DFT results

compound & symmetry & case & method & remark & result & experimental value \\
\hline
Mg$_4$LaSi$_3$ & P4/mmm, #123 & - & HSE06 & - & calculated E$_{gap}$ 0.00 eV & - \\
SrCdSi & P63/mmc & on the lattice of SrZnSi & HSE06 & - & lowest optical phonon frequency at Γ (imaginary shown as negative) 78.70 1/cm & - \\
TiLiB & Cmcm, #63 & - & PET-OMAD-S (machine-learned potential) & without LO-TO splitting & top zone-centre optical mode 872 1/cm & - \\
AgGaS$_2$ & P3m1, #156 & - & PET-MAD-S 1.6 (machine-learned potential) & - & ΔH$_f$ -0.51 eV per atom & AgGaS2 (I-42d): formation enthalpy = -302.8 kJ/mol (298 K, EMF) \\
GaSbSeTe$_2$ & C2/m, #12 & - & r²SCAN+D3(BJ) & - & ΔH$_f$ -0.28 eV per atom & - \\
BeZn2SeTe2 & P63mc & - & r2SCAN & - & hole eff. mass (directional harmonic avg.) 0.313 m₀ & - \\
W$_2$InGaO$_8$ & Imm2, #44 & at 1.5 GPa & LAK & - & calculated E$_{gap}$ 0.00 eV & - \\
Ca$_3$VO$_4$ & P2/c, #13 & - & HSE06 & - & magnetization M 0.00 μB per atom & - \\
Al$_2$InSe$_2$S$_2$ & Cm, #8 & - & PBEsol & - & ΔH$_f$ -0.71 eV per atom & - \\
Ba$_2$ScBiO$_6$ & R$\bar{3}$, #148 & - & PBEsol & - & total (electronic + ionic) dielectric constant 29.3 & - \\
BaLiSi & P6$_3$/mmc, #194 & - & PBEsol & - & bulk modulus K 29 GPa & - \\
Ca$_2$AlNbO$_6$ & Fm$\bar{3}$m, #225 & - & TM & - & calculated E$_{gap}$ 3.06 eV & - \\
Co$_4$N & Pm$\bar{3}$m, #221 & - & rSCAN & - & N(E) within ~0.2 eV of E$_F$ 1.011 states/eV per atom; spin polarisation in the vicinity of the Fermi level -80.57 %; max. atomic spin moment m$_s$ 2.075 μB & Co4N (Pm-3m): ordered moment = 1.75 μB (film, for Co, 17 K, polarised neutron reflectivity at 0.5 T) \\
LaCuN & P4/nmm, #129 & - & PET-MAD-S 1.6 (machine-learned potential) & - & volume per atom 16.9 Å³ per atom & - \\
CsGeSbBr6 & P312 & - & optB88-vdW & doubtful: it includes the strain energy of another functional's geometry & ΔH$_f$ -1.15 eV per atom & - \\
ScInAl$_2$N$_4$ & P2/m, #10 & +1% biaxial strain in the (001) plane & HSE06 & - & calculated E$_{gap}$ 3.09 eV & - \\
NiCu$_2$Si & I4/mmm, #139 & - & PBEsol & - & volume per atom 11.1 Å³ per atom & - \\
Pt5Pd & P4/mmm & - & r2SCAN & - & N(E) within ~0.2 eV of E$_F$ 1.719 states/eV per atom; orientationally averaged unscreened plasma frequency 7.634 eV; free-carrier plasma energy in the ab plane 7.832 eV; c-axis unscreened plasma energy 7.223 eV; direction-averaged resistivity scaling figure of merit (ρ$_{0λ}$) 4.349 10⁻¹⁶ Ω m²; product of resistivity and electron mean free path in the ab plane 4.045 10⁻¹⁶ Ω m² & - \\
SrCu$_2$ & Fd$\bar{3}$m, #227 & - & r2SCAN & - & N(E) within ~0.2 eV of E$_F$ 0.674 states/eV per atom; direction-averaged resistivity scaling figure of merit (ρ$_{0λ}$) 26.51 10⁻¹⁶ Ω m² & - \\
WC-type NbN & - & -2% uniaxial strain along [11-20] & HSE06 & without LO-TO splitting & top zone-centre optical mode 571 1/cm & - \\
Co4Ni2Pt3 & C2/m & - & r²SCAN+rVV10 & - & volume per atom 12.5 Å³ per atom & - \\
Ta$_2$NbW$_3$ & Cmmm, #65 & - & MACE-MPA-0 (machine-learned potential) & - & ΔH$_f$ -0.07 eV per atom & - \\
ordered GaP$_{0.25}$As$_{0.75}$ & R3m, #160 & - & LDA & doubtful: it includes the strain energy of another functional's geometry & ΔH$_f$ -0.33 eV per atom & - \\
SnSi$_5$ & I$\bar{4}$m2, #119 & +2.4% uniaxial strain along [110] & HSE06 & - & calculated min. direct gap 0.816 eV & - \\